α-tin selenide / HSE06, corrected for spin-orbit coupling / calculated smallest valence-to-conduction band separation at the same k-point: 1.41 eV [observed: smallest direct gap = 1.3 eV]
Ba3Zr2S7 (P42/mnm), on the r2SCAN+rVV10 structure / HSE06 hybrid DFT / calculated smallest valence-to-conduction band separation at the same k-point: 1.65 eV [observed: band gap = 1.28 eV (single crystal, 295 K, photoluminescence peak)]
orthorhombic potassium metavanadate (KVO3) (Pbcm) / HSE06+D3 / calculated smallest valence-to-conduction band separation at the same k-point: 4.80 eV [observed: band gap = 3.1 eV (powder, 295 K, diffuse reflectance)]
PtSe2 (P-3m1), on the r2SCAN structure / an optimally tuned hybrid with spin-orbit coupling / calculated smallest valence-to-conduction band separation at the same k-point: 1.14 eV